DFT results

TPSS run on tetragonal RuNiAl₂ (space group P4mm), +0.5% uniaxial strain along [001] finished: volume = 12.7 Å³ per atom
MACE-MPA-0 (machine-learned potential) run on tetragonal Ca₄SnAs (space group I4mm) finished: volume = 30.3 Å³ per atom
PBEsol run on cubic double perovskite strontium gallium tantalate finished: volume = 12.2 Å³ per atom; vs observed: Sr2GaTaO6 (I4/m): volume 12.27 Å³/atom (298 K, diffraction)
PBE run on BaSrZr2O6 (space group Fm-3m), at 8 GPa finished: volume = 14.1 Å³ per atom
AM05 run on Bi4As (space group I4/mmm) finished: volume = 28.4 Å³ per atom
PBEsol run on cubic perovskite potassium trifluoromanganate, spins ferromagnetic finished: volume = 14.6 Å³ per atom; vs observed: KMnF3 (Pm-3m): volume 14.66 Å³/atom (190 K, diffraction)
CHGNet 0.3.0 (machine-learned potential) run on Sr2CrReO6 (space group Fm-3m), +3% biaxial strain in the (111) plane finished: volume = 12.9 Å³ per atom
CHGNet 0.3.0 (machine-learned potential) run on monoclinic BiSbS₃ (space group C2), +3.6% biaxial strain in the (100) plane (remark: doubtful: it relaxed to a cell whose proportions differ from the given one's by over 8%) finished: volume = 26.8 Å³ per atom